DFT results

Task: estimate the DFT (PBEsol) result for TiPd2Cu [I4/mmm, No. 139].
Answer: intrinsic resistivity at 300 K 10.9 μΩ cm

Task: estimate the DFT (PBEsol) result for LaCdGa2Al [I-4m2].
Answer: intrinsic resistivity at 300 K 29.5 μΩ cm

Q: What does DFT (PBEsol) give for IrRu7 [Fm-3m, No. 225]?
A: The intrinsic resistivity at 300 K is 7.8 μΩ cm.

Q: What does DFT (r2SCAN) give for Rh3In [Pm-3m, No. 221] (keeping the Pt3In lattice)?
A: The intrinsic resistivity at 300 K is 34.0 μΩ cm.

Q: What does DFT (r2SCAN) give for Nb4CN3 [P-3m1, No. 164]?
A: The intrinsic resistivity at 300 K is 27.5 μΩ cm.

Task: estimate the DFT (PBEsol) result for YHfPt4Si2 [P-6m2, No. 187].
Answer: intrinsic resistivity at 300 K 12.0 μΩ cm

Task: estimate the DFT (r2SCAN) result for TiAl3-type NbGa3 (uniaxially strained by -0.8% along [001]) (remark: doubtful).
Answer: intrinsic resistivity at 300 K 24.8 μΩ cm

Q: What does DFT (r2SCAN) give for Au5AgAl [P4/mmm, No. 123]?
A: The intrinsic resistivity at 300 K is 7.6 μΩ cm.

Task: estimate the DFT (r2SCAN) result for Ta3W5 [I-4m2].
Answer: intrinsic resistivity at 300 K 4.7 μΩ cm

Q: What does DFT (PBEsol) give for MgScTi [I4mm, No. 107]?
A: The intrinsic resistivity at 300 K is 34.9 μΩ cm.

Task: estimate the DFT (PBEsol) result for BaPtInSn2 [Imm2, No. 44].
Answer: intrinsic resistivity at 300 K 30.0 μΩ cm

Task: estimate the DFT (PBEsol) result for PtPd2Au [P4/mmm, No. 123] (keeping the PtPd2Cu lattice).
Answer: intrinsic resistivity at 300 K 4.3 μΩ cm

Task: estimate the DFT (r2SCAN) result for Ti2InN [R-3m, No. 166].
Answer: intrinsic resistivity at 300 K 42.1 μΩ cm

Task: estimate the DFT (PBEsol) result for Ca4GeAs [P4/mmm, No. 123].
Answer: intrinsic resistivity at 300 K 33.0 μΩ cm

Task: estimate the DFT (r2SCAN) result for LaHfNi2Ge2 [P-3m1, No. 164] (keeping the LaTiNi2Ge2 lattice).
Answer: intrinsic resistivity at 300 K 41.5 μΩ cm

Q: What does DFT (r2SCAN) give for PdAuNiIn [Pmmm, No. 47]?
A: The intrinsic resistivity at 300 K is 11.2 μΩ cm.

Task: estimate the DFT (r2SCAN) result for TaTiCN [Pmm2, No. 25].
Answer: intrinsic resistivity at 300 K 83.7 μΩ cm

Task: estimate the DFT (r2SCAN) result for ordered W0.125Mo0.875 [Cmmm, No. 65].
Answer: intrinsic resistivity at 300 K 5.8 μΩ cm

Q: What does DFT (PBEsol) give for BaNiGe [P4/nmm, No. 129]?
A: The intrinsic resistivity at 300 K is 47.2 μΩ cm.

Task: estimate the DFT (r2SCAN) result for CaPdAl [P4/nmm, No. 129].
Answer: intrinsic resistivity at 300 K 15.2 μΩ cm

Q: What does DFT (PBEsol) give for WRuIr2 [Cmcm, No. 63]?
A: The intrinsic resistivity at 300 K is 11.2 μΩ cm.

Q: What does DFT (r2SCAN) give for HfNi2Cu [I4/mmm, No. 139]?
A: The intrinsic resistivity at 300 K is 11.9 μΩ cm.

Task: estimate the DFT (r2SCAN) result for Zr2AuAg [Pmm2] (on the lattice of Zr2AuZn).
Answer: intrinsic resistivity at 300 K 51.4 μΩ cm

Task: estimate the DFT (r2SCAN) result for Sr2Ge3Al5 [P-4m2, No. 115].
Answer: intrinsic resistivity at 300 K 36.7 μΩ cm

Task: estimate the DFT (r2SCAN) result for LaScPt2Zn [I-4m2].
Answer: intrinsic resistivity at 300 K 50.2 μΩ cm

Task: estimate the DFT (PBEsol) result for CaMgAu2Si [I-4m2].
Answer: intrinsic resistivity at 300 K 27.2 μΩ cm

Q: What does DFT (PBEsol) give for CaZn2La [Fm-3m]?
A: The intrinsic resistivity at 300 K is 26.3 μΩ cm.

Task: estimate the DFT (r2SCAN) result for AlB2 [P6/mmm].
Answer: intrinsic resistivity at 300 K 3.9 μΩ cm

Q: What does DFT (r2SCAN) give for niobium arsenide [P-6m2, No. 187] (remark: doubtful)?
A: The intrinsic resistivity at 300 K is 25.4 μΩ cm.
As measured, NbAs (I41md) has a resistivity of 281 μΩ cm (polycrystal, 300 K, four-probe).

Task: estimate the DFT (r2SCAN) result for ZrNi5As [P4/mmm, No. 123] (keeping the ZrPd5As lattice).
Answer: intrinsic resistivity at 300 K 73.6 μΩ cm

Task: estimate the DFT (PBEsol) result for PdZnSb2 [P-3m1, No. 164].
Answer: intrinsic resistivity at 300 K 17.1 μΩ cm

Task: estimate the DFT (PBEsol) result for MoPtNi2 [I4/mmm].
Answer: intrinsic resistivity at 300 K 16.4 μΩ cm